formula  symmetry  case  method  remark  work function [eV]  lab value
strontium scandium phosphide SrScP  -  slab cut parallel to the (100) plane, film thickness ~10 Å, plane indexed on the ordered lattice, Y replacing the outermost Sc atoms  HSE12s+SOC  -  2.82  -
tetragonal Mn-Co compound Mn3Co7  P4/mmm  (1 0 1) face, film 4.8 angstroms in thickness  HSE06  not the ground state; doubtful  4.14  -
rock-salt TaC  Fm-3m  (001) surface, 8.9 Å film  LDA  -  3.95  work function 4.3 eV ((001) face, experiment quoted from Aizawa)
YPdAs2  P4/nmm  (101) surface, 11.1 Å film  HSE12s  -  4.66  -
monoclinic Sr-Mg-Al compound Sr3Mg2Al4  C2/m  (0 1 0) face, film 7.2 angstroms in thickness  HSE06  -  2.79  -
tetragonal Mg-Y-Sc compound MgY2Sc  P4mm  (1 1 0) face, film 7.4 angstroms in thickness  HSE06  -  2.97  -
orthorhombic Os-Ga compound OsGa2  Fddd  (0 0 1) face, film 10.9 angstroms in thickness  TASK  -  4.33  -
Ti5Ir6Zn  Immm  (001) surface, 12.3 Å film  HSE06  -  4.71  -
SnHgS2  P-1  (010) surface, 10.4 Å film  LDA  -  5.40  -
tetragonal Ni-Cu compound Ni2Cu  I4_1/amd  (0 0 1) face, film 15.7 angstroms in thickness  HSE06  doubtful  4.06  -
Hf6Sb2As  -  slab cut parallel to the (10-10) plane, ~13 Å thick, indexed on the ordered crystal's axes  HSE06  -  4.01  -
tetragonal Mg-Ru-Ga compound MgRuGa  I4mm  (1 1 0) face, film 9.0 angstroms in thickness  HSEsol+SOC  -  4.29  -
hexagonal Hf6GeAs2  P-62m  (10-10) face, film 18.7 angstroms in thickness  PBEsol  -  3.93  -
tetragonal Cu-In-Sn compound CuInSn2  P4/mmm  (1 1 0) face, film 6.8 angstroms in thickness  AM05  -  3.96  -
monoclinic barium gold phosphide Ba8Au2P  C2/m  (1 0 0) face, film 6.6 angstroms in thickness  PBEsol  -  2.50  -
CaRhSn2  Cmcm  (001) surface, 14.9 Å film  LDA  -  4.02  -
HfZrS2Te2  -  atomically thin sheet  r2SCAN+rVV10  -  5.10  -
rhombohedral LaZnAsN  R3m  (11-20) face, film 5.9 angstroms in thickness  PBEsol  -  4.00  -
monoclinic Ag-Cu compound Ag9Cu  C2/m  (1 0 0) face, film 9.9 angstroms in thickness  PBEsol  -  4.36  -
hexagonal Bi  P6_3/mmc  (10-11) face, film 7.7 angstroms in thickness  PBEsol  -  4.30  Bi (R-3m): work function 4.22 eV (photoelectric)
Bi2Sb2S3Te3  -  neutral Bi-on-Te antisite (next to 2 Bi and 1 Sb) in a sheet, 20-atom cell  LAK  doubtful  5.14  -
cubic Zr-Rh-Cu-In compound ZrRhCuIn  F-43m  (1 1 0) face, film 9.1 angstroms in thickness  HSE06  -  3.96  -
monoclinic hafnium nickel germanide Hf4NiGe4  C2/m  (1 1 0) face, film 13.8 angstroms in thickness  PBEsol  -  4.53  -
tetragonal Ni-Cu compound NiCu3  I4/mmm  (1 0 0) face, film 8.9 angstroms in thickness  r2SCAN+rVV10  -  4.79  -
cubic W-Al compound WAl  Fd-3m  (1 1 0) face, film 8.8 angstroms in thickness  PBEsol  -  4.79  -
rhombohedral yttrium nitride Y4N3  R-3m  (11-20) face, film 8.6 angstroms in thickness  LDA  -  2.96  -
Co3Ni  R-3m  (11-20) surface, 4.9 Å film  HSE06  -  4.32  -
half-Heusler VRuSb  F-43m  (110) surface, 8.4 Å film  PBEsol  -  4.38  -
indium bismuth oxide InBiO2  -  slab cut parallel to the (10-10) plane, film thickness ~9 Å, plane indexed on the ordered lattice, Sb replacing the outermost Bi atoms  r2SCAN  doubtful  4.28  -
hexagonal Mo-Pt-Pd compound MoPt3Pd3  P6_3/m  (0001) face, film 6.7 angstroms in thickness  PBEsol  -  5.35  -
tetragonal strontium iron molybdenum oxide Sr2FeMoO6  I4/m  (1 0 0) face, film 5.5 angstroms in thickness  PBEsol  -  3.03  -
HfZr3N2  Amm2  (010) surface, 11.4 Å film  LDA  -  2.83  -